First-principles data

WMo3S6Se2 [P3m1, #156], +1% biaxial strain in the (0001) plane by PBE+D3(BJ) → a-axis length 3.212 angstrom, unit-cell parameter c 24.38 angstrom, theoretical density 6.268 g/cm^3, mean nearest-neighbour (NN) spacing 2.431 angstrom, shortest S–neighbor distance in the first coordination shell 2.405 angstrom, longest S–neighbour distance in the first coordination sphere 2.415 angstrom
Ba4As3 [I-43d, #220], -1.5% uniaxial strain along [001] by PET-OMat-S (machine-learned potential) → strain energy per atom 1.287 meV atom⁻¹, uniaxial stress (+ tensile, − compressive) -0.763 GPa
Be12Fe [I4/mmm], on the lattice of Be12Ti by LDA → magnetization M 0.00 μB/atom
K6Si2O7 [P2_1/c, #14], +1.6% uniaxial strain along [010] by PBEsol (remark: doubtful) → directional harmonic mean hole mass ⟨1/mh*⟩⁻¹ 7.717 m_e
Mn2SeTe [P-6m2], +2.4% biaxial strain in the (0001) plane, other dimensions held by PBEsol → maximum site-projected spin moment 4.054 Bohr magnetons
CuFeV2O7 [C2, #5] by SevenNet-l3i5 (machine-learned potential) → cell volume per atom 12.3 Å3/atom
Ge6SiC5 [Cm, #8] by SevenNet-0 (machine-learned potential) (remark: doubtful: it relaxed to a cell whose proportions differ from the given one's by over 8%) → polycrystalline shear modulus in the Voigt-Reuss-Hill approximation 44.10 GPa, polycrystalline Young's modulus (Hill) 116.4 GPa, ν_VRH 0.320, longitudinal wave speed cL in a polycrystal 5.540 km s⁻¹, polycrystalline transverse sound velocity 2.853 km s⁻¹, Debye temperature (elastic) 400.6 K
In5P3Bi2 [I-4m2, #119] by SevenNet-0 (machine-learned potential) (remark: doubtful: it relaxed to a cell whose proportions differ from the given one's by over 8%) → lowest zone-center optical phonon frequency (negative if imaginary) 23.30 cm⁻¹
manganese diboride [P6/mmm, #191] by MACE-MPA-0 (machine-learned potential) (remark: not the ground state) → cell volume per atom 7.1 Å3/atom; vs measured: volume = 7.92 Å³/atom (diffraction)
CoNiGeSi [Pmn21] by MACE-MPA-0 (machine-learned potential) → cell volume per atom 12.6 Å3/atom
scandium oxide [P-3m1, #164] by HSE06 → computed smallest valence-to-conduction band gap at the same k-point 5.650 eV; vs measured: Sc2O3 (cubic, Ia-3): band gap = 6.0 eV
InBNSb [P3m1], +1.2% biaxial strain in the (0001) plane by PET-MAD-S 1.6 (machine-learned potential) (remark: without LO-TO splitting) → maximum zone-center phonon frequency (no LO-TO splitting) 878 cm⁻¹
HfGeW2O10 [Pmm2, #25], -1% biaxial strain in the (001) plane by PBEsol → longest Ge–neighbour distance in the first coordination sphere 1.940 angstrom, strain perpendicular to the (001) plane 0.542 %
MnFeCo [I4mm], -2% uniaxial strain along [110] by PBEsol (remark: doubtful) → magnetization M 0.31 μB/atom
SbFeSe3 [R3, #146], +0.8% uniaxial strain along [11-20] by PBEsol → cell volume per atom 22.1 Å3/atom
InGaPAs [R3m, #160], -1.2% biaxial strain in the (0001) plane by PET-MAD-S 1.6 (machine-learned potential) → cell volume per atom 23.8 Å3/atom
PtTe2 [P-3m1] by LDA+SOC → DOS near EF (about ±0.2 eV) 0.453 states/eV per atom, Fermi-surface average of vF 5.760 10⁵ m/s
ordered In0.5Ga1.5O3 [Cm, #8], +1% biaxial strain in the (010) plane, other dimensions held by PBE → computed smallest valence-to-conduction band gap at the same k-point 1.761 eV; vs measured: In0.5Ga1.5O3 (alloy, monoclinic beta-Ga2O3 type (dominant), C2/m): band gap = 4.55 eV (film)
IrCu5 [R-3m, #166] by PBE (remark: without LO-TO splitting) → maximum zone-center phonon frequency (no LO-TO splitting) 283 cm⁻¹
RbO3Cl [R3m, #160], +0.8% uniaxial strain along [1-100] by PBE+D3(BJ) → average ε∞ 2.299, direction-averaged n(0) 1.516; vs measured: unstrained RbO3Cl (R3m): refractive index = 1.572 (at 589 nm, in the basal plane)
Al2AsSb [R3m] by PBE → bulk modulus B0 56 GPa
Pb2HfTaO6 [P4/mmm, #123], +1% biaxial strain in the (001) plane, other dimensions held by PBE → DOS near EF (about ±0.2 eV) 0.332 states/eV per atom
Si3CO8 [C2, #5], +1.5% biaxial strain in the (001) plane by PBEsol → longest O–neighbour distance in the first coordination sphere 1.621 angstrom, strain perpendicular to the (001) plane -0.168 %
Zn2TiMnO6 [P4/mmm, #123] by PBE → cell volume per atom 10.8 Å3/atom